Computed values

Task: estimate the PBEsol result for soda niter (NaNO3).
Answer: minimum optical phonon frequency ω_min at the Γ point (imaginary modes negative) 68.00 cm^-1, average ε_∞ 2.281, n_∞ (orientational average) 1.510 and optical birefringence (extraordinary minus ordinary) -0.231
When NaNO3 (R-3c) is measured, the refractive index is 1.5 (nitratine, at 589 nm, mean refractive index) and the size of the birefringence is 0.251 (soda-niter, single crystal, at 589 nm).

Task: estimate the PBE+D3(BJ) result for LiH2N (I-4).
Answer: formation energy from the elements -0.58 eV/atom
In the lab, it shows a formation enthalpy of -179.5 kJ/mol, or -0.4651 eV/atom (powder, 298.15 K, National Bureau of Standards selected thermochemical value).

Q: What does AM05 give for SrScCuS3 (Cmcm)?
A: The hole effective mass (harmonic mean over directions) is 0.541 mₑ.

Task: estimate the LDA result for Pb9TiO11 (P4) (-0.75% biaxial strain in the (001) plane).
Answer: hole effective mass (harmonic mean over directions) 1.561 mₑ

Q: What does PBEsol give for Ba2PtH6 (Cmce)?
A: The unit-cell edge length a is 14.43 Å, the unit cell dimension b is 5.888 Å, the lattice parameter c is 5.889 Å, the ρ_calc is 6.314 g cm⁻³ and the mean NN distance is 2.089 Å.

Q: What does PBEsol give for InGa3As4 (Cc)?
A: The cell volume per atom is 24.2 Å3/atom.

Q: What does PBEsol give for Ge3Si3N8 (P-6) (-2% uniaxial strain along [11-20])?
A: The lattice parameter c is 3.001 Å, the ρ_calc is 4.360 g cm⁻³, the mean NN distance is 1.761 Å, the shortest bond length from N to its first coordination sphere is 1.726 Å, the maximum first-shell bond length around nitrogen is 1.854 Å and the avg. transverse strain ε_T is 0.571 %.

Q: What does PBE0@PBE give for HfZr3S8 (Amm2)?
A: The calculated smallest direct gap is 2.653 eV.

Q: What does GFN1-xTB (tight binding) give for W2Mo2Se7Te (Pm) (remark: doubtful)?
A: The conduction-band effective mass is 0.73 mₑ.

Task: estimate the r2SCAN result for Mn2HfTiO6 (R3) (remark: doubtful).
Answer: conduction-band effective mass 2.00 mₑ

Task: estimate the rev-vdW-DF2 result for Ge2SbAlTe5 (P3m1) (at 1 GPa).
Answer: cell volume per atom 27.8 Å3/atom

Q: What does EAM (force field) give for Fe7Co (Cmmm)?
A: The G_VRH is 78.00 GPa, the modulus of elasticity (Hill average) is 203.8 GPa, the Poisson's ratio from the Hill-averaged bulk and shear moduli is 0.306, the polycrystalline longitudinal elastic wave velocity v_l is 5.901 km/s, the aggregate shear-wave velocity V_S is 3.119 km/s and the Debye temperature from elastic wave velocities is 457.9 K.

Task: estimate the GW (G₀W₀@PBE) result for cubic perovskite PbSnO3 (Pm-3m).
Answer: calculated band gap 2.70 eV
When PbSnO3 (Fd-3m) is measured, the band gap is 2.8 eV (powder, UV-vis diffuse reflectance).

Q: What does PBE give for GaAlNSb (P3m1)?
A: The density of states N(E) averaged over approximately E_F ± 0.2 eV is 0.367 states/eV per atom and the Fermi-surface average of v_F is 6.079 10⁵ m/s.

Task: estimate the rev-vdW-DF2 result for 1T-HfSe2 (P-3m1).
Answer: c33 38.77 GPa, c44 11.27 GPa and Poisson's ratio from the Hill-averaged bulk and shear moduli 0.218

Task: estimate the PBEsol result for MoMnO4 (Cmmm).
Answer: net magnetic moment μ 0.41 μB per atom

Q: What does PBEsol give for NiAs-type MgTe (P6_3/mmc) (+1% biaxial strain in the (10-10) plane)?
A: The minimum optical phonon frequency ω_min at the Γ point (imaginary modes negative) is 91.08 cm^-1, the average ε_∞ is 9.055 and the n_∞ (orientational average) is 3.009.

Q: What does GW (G₀W₀@PBE) give for RuFe3Si4 (R3) (-1% biaxial strain in the (0001) plane) (remark: doubtful: the gap is so narrow that the bands may be crossed or inverted)?
A: The calculated band gap is 0.12 eV.

Task: estimate the Tersoff (force field) result for SiGe3 (P-6m2) (+1% uniaxial strain along [1-100]) (remark: without LO-TO splitting).
Answer: highest optical phonon frequency at Γ 497 cm^-1

Task: estimate the r2SCAN result for T′-Pr2CuO4 (I4/mmm) (+1% biaxial strain in the (001) plane).
Answer: density of states N(E) averaged over approximately E_F ± 0.2 eV 0.471 states/eV per atom, spin polarization around the Fermi energy 81.73 % and largest on-site spin moment 1.714 μ_B
In experiments on unstrained Pr2CuO4 (I4/mmm), the ordered moment is 0.4 μB (for Cu, neutron scattering).

Task: estimate the PET-OMAD-S (machine-learned potential) result for MgCdW2O6 (R3).
Answer: cell volume per atom 11.3 Å3/atom

Q: What does PBEsol give for SbTaO4 (Cmmm)?
A: The Debye temperature from elastic wave velocities is 400.9 K.

Q: What does PBE give for Zn4GeSiO8 (I-4)?
A: The c33 is 160.5 GPa, the c44 is 60.71 GPa, the Poisson's ratio from the Hill-averaged bulk and shear moduli is 0.346, the polycrystalline longitudinal elastic wave velocity v_l is 6.120 km/s, the aggregate shear-wave velocity V_S is 2.969 km/s and the Debye temperature from elastic wave velocities is 431.9 K.

Q: What does PBEsol give for SnSiO4 (Cmmm) (-0.8% uniaxial strain along [100])?
A: The minimum optical phonon frequency ω_min at the Γ point (imaginary modes negative) is 130.5 cm^-1 and the average ε_∞ is 4.064.